DFT results

monoclinic Al<sub>4</sub>Ni<sub>3</sub>(110) surface in C2/m, No. 12, 10.9 Å film / DFT-PBE / near-Fermi-level density of states (DOS, window half-width ≈ 0.2 eV) 0.527 states/eV per atom
tetragonal Al<sub>2</sub>GaN<sub>3</sub> in I4/mmm, No. 139, substitutional carbon on the nitrogen site (CN) (next to 2 Al and 4 Ga), 1 in 15 / DFT (LDA) (remark: doubtful: the moment doesn't fit the electron count, so bands are partly filled on this k-mesh) / calculated widest gap in the density of states around E<sub>F</sub> 1.690 eV / calculated HOMO-LUMO gap 0.000 eV; vs lab value: Al2GaN3 (alloy, P63mc): band gap = 4.87 eV (film, optical transmittance and reflectance)
rhombohedral ordered InP<sub>0.5</sub>As<sub>0.5</sub> in R3m, No. 160, neutral vacancy on the arsenic sublattice (VAs) (site 1 of 2), 32-atom cell / PBE+D3(BJ) / calculated HOMO-LUMO gap 0.000 eV
rhombohedral Sb<sub>2</sub>SeTe<sub>2</sub> in R-3m, No. 166, sheet, 3 layers / PBE+D3(BJ) (remark: doubtful) / VBM depth below vacuum 4.54 eV
orthorhombic CuIrNi<sub>2</sub> in Pmmm, No. 47 / DFT-PBE / bulk elastic modulus 209 GPa
monoclinic GeNiPdSi in P2<sub>1</sub>, No. 4 / DFT (LDA) / near-Fermi-level density of states (DOS, window half-width ≈ 0.2 eV) 0.311 states/eV per atom
orthorhombic Al<sub>3</sub>TaTi<sub>2</sub>(110) surface in Pmmm, No. 47, 6.9 Å film / MACE-MPA-0 (machine-learned potential) / surface formation energy 1.67 J/m^2
TiSiN2O in Cc, Al substituting for Si, 1 in 6 / DFT-PBEsol / unit-cell parameter a 9.603 Å / b 5.818 Å / cell length c 5.133 Å / average bond length at the dopant site (4 nearest neighbors) 1.833 Å / ΔV<sub>atom</sub>/V<sub>atom</sub> 1.765 %
monoclinic HfSe<sub>4</sub>Ta in P2/m, No. 10 / rev-vdW-DF2 / near-Fermi-level density of states (DOS, window half-width ≈ 0.2 eV) 0.352 states/eV per atom
CdMgZn2Se4 in P-42m / DFT-PBE / volume per atom 25.9 Å³/atom
Ru2CoSn in Fm-3m, (110) surface, 6.5 Å film / DFT-r2SCAN / net magnetization 1.04 μB/atom
orthorhombic CdHgTe<sub>3</sub>Zn(100) surface in Imm2, No. 44, 4.5 Å film / RPBE / CBM depth below vacuum 2.99 eV
Ga3AlAs4 in P1, neutral As-on-Ga antisite (site 1 of 3), 32-atom cell / PBE+D4 / calculated HOMO-LUMO gap 0.000 eV
2H-molybdenum(IV) sulfide in P6<sub>3</sub>/mmc, No. 194, neutral vacancy on the sulfur sublattice (VS), 24-atom cell / DFT (LDA) / calculated widest gap in the density of states around E<sub>F</sub> 0.213 eV / calculated HOMO-LUMO gap 0.213 eV
trigonal CHf<sub>2</sub>N<sub>2</sub>Zr(10-10) surface in P-3m1, No. 164, 11.3 Å film / r2SCAN+rVV10 / WF 3.89 eV
CaCl2, (111) film, about 8 Å thick, with Br for the outermost Cl / DFT-r2SCAN / VBM depth below vacuum 7.77 eV
trigonal CHfW(11-20) surface in P3m1, No. 156, 4.6 Å film / DFT-PBEsol / surface formation energy 3.15 J/m^2
rhombohedral ordered Ge<sub>0.25</sub>Si<sub>0.75</sub> in R3m, No. 160, neutral vacancy on the silicon sublattice (VSi) (next to 3 Ge and 1 Si), under +1% of biaxial strain in the (0001) plane ({111} on the underlying cubic axes), 52-atom cell / DFT-PBEsol / average outward displacement of the defect's nearest neighbors -0.307 Å / max. displacement of host atoms 0.331 Å
orthorhombic GeSi<sub>4</sub>Sn(010) surface in Imm2, No. 44, 4.0 Å film, hydrogen-capped / DFT-PBEsol / surface energy γ relative to the bulk crystal and gas-phase H<sub>2</sub> 0.224 J/m^2
cubic MoNi<sub>4</sub>Ti in F-43m, No. 216, neutral molybdenum-on-titanium antisite defect (MoTi), 24-atom cell, from the pure elements / SevenNet-l3i5 (machine-learned potential) / defect formation enthalpy ΔH<sub>f</sub> 0.92 eV
SrZn2N2 in P2/m, (110) surface, 5.1 Å film / DFT-PBEsol / WF 2.89 eV
AlTa, (110) film, about 12 Å thick ({100} on the underlying cubic axes) / DFT-PBE / near-Fermi-level density of states (DOS, window half-width ≈ 0.2 eV) 0.547 states/eV per atom
Ge3SSeTe in P3m1, sheet, 2 layers / HSE03 (remark: doubtful) / WF 6.23 eV
orthorhombic disodium acetylide in Immm, No. 71 / DFT-PBE / calculated band gap 3.49 eV